{"formula": "trigonal Pt2SeTe3", "sg": "No. 164", "xc": "hybrid DFT (HSE06)", "computed energy band gap [eV]": 0.00}
{"formula": "tetragonal AsCsP2Zn4", "sg": "No. 123", "xc": "HSE06 with spin-orbit coupling", "computed energy band gap [eV]": 0.80}
{"formula": "orthorhombic CoO3Yb", "sg": "No. 62", "xc": "r2SCAN+U", "computed energy band gap [eV]": 0.67}
{"formula": "orthorhombic O3PRb", "sg": "No. 62", "xc": "DD-r2SCANH with spin-orbit coupling", "computed energy band gap [eV]": 9.58}
{"formula": "monoclinic AsBa2I2", "sg": "No. 12", "case": "start: r²SCAN", "xc": "GW (G0W0 from r2SCAN)", "computed energy band gap [eV]": 2.03}
{"formula": "tetragonal Bi2O3", "sg": "No. 114", "xc": "DD-r2SCANH with spin-orbit coupling", "computed energy band gap [eV]": 2.98, "observed": "band gap 2.58 eV (β, tetragonal)"}
{"formula": "rhombohedral CoGaMn2", "sg": "No. 166", "xc": "DFT (r2SCAN)", "computed energy band gap [eV]": 0.00, "observed": "CoGaMn2 (F-43m): band gap 0 eV (metallic, no gap)"}
{"formula": "orthorhombic PdPtS2", "sg": "No. 47", "xc": "HSE06 with spin-orbit coupling", "computed energy band gap [eV]": 0.96}